First-principles data

With GGA-PBE, we obtain for tetragonal ScGaAlN₃ (space group I4mm, tetragonal) (-1.5% uniaxial strain parallel to [110]) a volume of 10.0 A^3/atom.

Calculations on trigonal CdCuAl₂ (space group P3̄m1, trigonal) with GGA-PBEsol yield a volume of 18.1 A^3/atom.

With GGA-PBE, we obtain for orthorhombic PrFe₂Co₃Si₃ (space group Cmcm, orthorhombic) a volume of 14.1 A^3/atom.

Calculations on cubic double perovskite Sr₂CrReO₆ ((111) plane strained biaxially by +1.5%) with CHGNet 0.3.0 (machine-learned potential) yield a volume of 12.7 A^3/atom.

With PET-OMat-S (machine-learned potential), we obtain for tetragonal ZnLa₄HgSe₈ (space group I4̄, tetragonal) ((001) plane strained biaxially by +2%) a volume of 33.1 A^3/atom.

With GGA-PBEsol, we obtain for monoclinic TaNbP₂O₁₀ (space group Pm, monoclinic) a volume of 12.2 A^3/atom.

Calculations on trigonal PdPtSbP (space group P3m1, trigonal) with GGA-PBEsol yield a volume of 18.1 A^3/atom.

Calculations on CdHfO3 (space group Cm) with SevenNet-0 (machine-learned potential) yield a volume of 12.9 A^3/atom.

Calculations on monoclinic ordered PtS₀.₅Se₁.₅ (space group Cm, monoclinic) ((100) plane strained biaxially by +1.6%) with LDA yield a volume of 18.9 A^3/atom.

With PET-OMat-S (machine-learned potential), we obtain for tetragonal Cs₂LiSbCl₆ (space group P4/mmm, tetragonal) a volume of 32.3 A^3/atom.

With PET-OMat-S+D3(BJ) (machine-learned potential), we obtain for triclinic Na₄TeO₅ (space group P1̄, triclinic) ((100) plane strained biaxially by -1.2%) a volume of 11.9 A^3/atom. When unstrained Na4TeO5 (P-1) is measured, the volume is 11.88 Å³/atom (diffraction).

Calculations on HfGeSi4N8 (space group Pm) (-2.4% biaxial strain in the (001) plane) with SevenNet-l3i5 (machine-learned potential) yield a volume of 11.6 A^3/atom.

Calculations on Mg2PbSe2S (space group Cmc21) with GGA-PBEsol yield a volume of 28.0 A^3/atom.

Calculations on orthorhombic TaW₂MoS₈ (space group Pmm2, orthorhombic) (-3% uniaxial strain parallel to [100]) with r2SCAN+rVV10 yield a volume of 18.0 A^3/atom.

Calculations on rhombohedral InGaPAs (space group R3m, rhombohedral) with GGA-PBEsol yield a volume of 24.0 A^3/atom.

Calculations on RuCuAl4 (space group Cmmm) (-0.5% biaxial strain in the (100) plane) with optB88-vdW yield a volume of 14.3 A^3/atom.

With PW91, we obtain for SnSi3 (space group P3m1) (+0.8% biaxial strain in the (0001) plane) a volume of 24.7 A^3/atom.

Calculations on monoclinic RuCo₄Si₁₀ (space group C2/m, monoclinic) (pressure: 4 GPa) with GFN1-xTB (tight binding) yield a volume of 13.9 A^3/atom.

With GGA-PBE, we obtain for Zr2GeSiO8 (space group R3m) (at 3 GPa) a volume of 24.2 A^3/atom.

Calculations on orthorhombic RuCuAl₂ (space group Amm2, orthorhombic) ((001) plane strained biaxially by -2%) with PET-OMat-S (machine-learned potential) yield a volume of 13.2 A^3/atom.

With MACE-MPA-0 (machine-learned potential), we obtain for PbFeZr2O6 (space group P4/mmm) a volume of 14.6 A^3/atom.

With PET-OMat-S (machine-learned potential), we obtain for Pd2Ni2SiGe3 (space group Pm) a volume of 14.8 A^3/atom.

Calculations on SnSi4Ge5 (space group I-4m2) with PET-MAD-S 1.6 (machine-learned potential) yield a volume of 22.7 A^3/atom.

Calculations on cubic BaSrFeBiO₆ (space group F4̄3m, cubic) (+1% uniaxial strain parallel to [110]) with PET-OMat-S (machine-learned potential) (remark: not the ground state) yield a volume of 14.4 A^3/atom.